At the DFT (r2SCAN) level, hexagonal Ca₂AuZn₂P₃ (P6₃/mmc) shows a K0 of 76 GPa.
At the r2SCAN+rVV10 level, a (110)-oriented surface of monoclinic PdTe₅ (P2/m) shows a γ_surf of 0.36 J/m^2.
At the DFT (r2SCAN) level, orthorhombic TiV₂C (Cmmm) shows a net spin moment of 0.00 μB/atom.
At the DFT (r2SCAN) level, monoclinic CoRuSe₄ (P2₁/c) shows a net spin moment of 0.17 μB/atom.
According to DFT (r2SCAN), a (010)-oriented surface of orthorhombic Sc₆Fe₂Cd (Immm) has a vacuum work function of 2.92 eV.
At the revTPSS level, orthorhombic CaZn₂ (Imma) shows a theoretical VBM–CBM gap of 0.00 eV.
At the Meep, on r2SCAN level, hexagonal InZr₃N₂ (P6₃/mmc) shows an ER of the wire-grid polarizer (WGP) at 193 nm of 25.7 dB and a 193 nm transmittance as a wire-grid polarizer of 28 %.
According to DFT (r2SCAN), a (100)-oriented surface of orthorhombic GeO₂ (Fdd2) has a γ_surf of 0.85 J/m^2.
According to r2SCAN+rVV10, Cu2SnTe3 (Imm2) has a spectral width of the hyperbolic region of 0.00 eV, a chroma of 6, a lightness in CIE L*a*b* colour space of 65, a colour coordinate a* of -3, a CIELAB yellow-blue coordinate b* of -5 and a total solar absorptance of a smooth, flat surface of 63 %.
According to phonons at Γ and the response to a field (r2SCAN), monoclinic Ag₂GaAlSe₂S₂ (C2) has an AMSET input static dielectric constant ε0 of 9.0 and an effective polar-mode energy Epo of 28 meV.
According to DFT (r2SCAN), orthorhombic BaCdO₂ (Pnma) has a K0 of 93 GPa.
According to r2SCAN+rVV10, rock-salt ScSb (Fm3̄m) has a ΔEf of -1.13 eV per atom. Experiment gives it a formation enthalpy of -224 kJ/mol (298 K, direct synthesis calorimetry).